{"compound": "NaNbO3", "space_group": "R3c", "method": "LDA", "lattice constant a [Å]": 5.426, "lattice constant c [Å]": 13.57, "lab value": "a = 5.486, c = 13.73 Å (84 K, diffraction)"}
{"compound": "ordered Sn0.5Si0.5O2", "space_group": "C2, monoclinic", "method": "GGA-PBE", "mean electron mass [electron masses]": 0.68}
{"compound": "zinc-blende Si0.5Ge0.5", "method": "r²SCAN", "lattice constant a [Å]": 5.545, "density [g/cm³]": 3.923, "mean distance to the nearest neighbour [Å]": 2.401, "mean distance from Si to its 4 nearest neighbours [Å]": 2.401}
{"compound": "Ga5P3As2", "space_group": "R3m", "system": "(11-20) surface, 3.9 Å film", "method": "MACE-MPA-0 (machine-learned potential)", "surface energy [J/m²]": 0.60}
{"compound": "YIrAl", "space_group": "Imma, orthorhombic", "method": "GGA-PBEsol", "lattice constant a [Å]": 5.298, "lattice constant b [Å]": 5.620, "lattice constant c [Å]": 7.214}
{"compound": "MoReSe4", "space_group": "Pmma, orthorhombic", "system": "2D sheet, 1 layer thick", "method": "GGA-PBE", "work function [eV]": 4.28}
{"compound": "GaAl4P5", "space_group": "Imm2", "method": "GGA-PBEsol", "remark": "without LO-TO splitting", "top optical phonon [cm⁻¹]": 447}
{"compound": "MgCuSn", "space_group": "F-43m, cubic", "method": "GGA-PBEsol", "volume [Å³ per atom]": 19.4, "lab value": "volume = 20.09 Å³/atom (diffraction)"}
{"compound": "GaAl2P3", "space_group": "Imm2", "system": "neutral H interstitial, 30-atom cell, from the pure elements", "method": "GGA-PBE", "defect formation energy [eV]": 1.81}
{"compound": "Ta6GaGe", "space_group": "Pm-3, cubic", "method": "GGA-PBE", "volume [Å³ per atom]": 17.4}
{"compound": "ordered HfGe0.5Si1.5", "space_group": "C2, monoclinic", "method": "GGA-PBEsol", "volume [Å³ per atom]": 16.1}
{"compound": "InAl2N3(110) surface", "space_group": "Cmc21, orthorhombic", "system": "d_slab = 9.8 Å", "method": "r²SCAN", "surface energy [J/m²]": 2.06}
{"compound": "CdMgSSe", "space_group": "P3m1, trigonal", "system": "substitutional Ag impurity at the Cd site (AgCd), site fraction 1/9", "method": "GGA-PBE", "lattice constant a [Å]": 4.220, "lattice constant c [Å]": 6.829, "mean distance from the doped site to its 4 nearest neighbours [Å]": 2.578, "change in volume per atom [%]": -0.399}
{"compound": "ordered Sb2Se0.5S2.5", "system": "2D sheet", "method": "HSEsol", "remark": "doubtful: it includes the strain energy of another functional's geometry", "energy of mixing from Sb2S3 and Sb2Se3 as such sheets [meV/atom]": 1.999}
{"compound": "MgZn2Se3", "space_group": "Imm2", "system": "(010) surface, 18.3 Å film", "method": "r²SCAN", "electron affinity [eV]": 3.87}
{"compound": "InSb2Se4Br", "space_group": "C2/m", "system": "sheet, 2 layers", "method": "PBE+D3(BJ)", "calculated smallest direct gap [eV]": 1.159, "lab value": "bulk InSb2Se4Br (C2/m): band gap = 1.35 eV (UV-vis diffuse reflectance)"}
{"compound": "PbAs2O6(11-20) surface", "space_group": "P-31m, trigonal", "system": "d_slab = 5.0 Å", "method": "RPBE", "ionization potential [eV]": 6.68}
{"compound": "rhombohedral MoS2", "system": "2D sheet, 1 layer thick", "method": "optB86b-vdW", "electron affinity [eV]": 4.29, "lab value": "MoS2 (P63/mmc): electron affinity = 4 eV"}
{"compound": "2H-BaCoO3", "space_group": "P63/mmc", "method": "LDA+U", "density of states within about 0.4 eV of the Fermi level [states/eV per atom]": 0.364, "spin polarisation near the Fermi level [%]": -73.39, "largest spin moment on one atom [μB]": 0.802, "lab value": "ordered moment = 0.53 μB (for Co, by neutron diffraction, on a powder)"}
{"compound": "LiZn3", "space_group": "P63/mmc, hexagonal", "system": "substitutional Ga impurity at the Li site (GaLi), site fraction 1/6", "method": "GGA-PBEsol", "remark": "doubtful", "substitution energy [eV]": 0.72}
{"compound": "GaSc2SbSeTe5", "space_group": "Pm, monoclinic", "method": "GGA-PBE", "mean distance from Sb to its 6 nearest neighbours [Å]": 3.058, "mean distance from Sc to its 6 nearest neighbours [Å]": 2.900}
{"compound": "ordered Hf0.5Zr0.5O2", "space_group": "P-4m2, tetragonal", "system": "neutral Hf vacancy (VHf), simulation box of 24 atoms", "method": "HSE06@PBE", "calculated widest gap near the Fermi level [eV]": 3.209, "calculated gap between filled and empty levels [eV]": 1.431, "net spin moment of the cell [μB]": 4, "largest spin moment on one atom [μB]": 0.409}
{"compound": "ordered ZrS1.5Te0.5", "space_group": "P3m1, trigonal", "method": "r²SCAN", "remark": "doubtful", "density of states within about 0.4 eV of the Fermi level [states/eV per atom]": 0.176}
{"compound": "Mn2Co3Ni3", "space_group": "P-4m2", "method": "GGA-PBE", "density of states within about 0.4 eV of the Fermi level [states/eV per atom]": 1.370, "spin polarisation near the Fermi level [%]": 8.19, "largest spin moment on one atom [μB]": 2.901}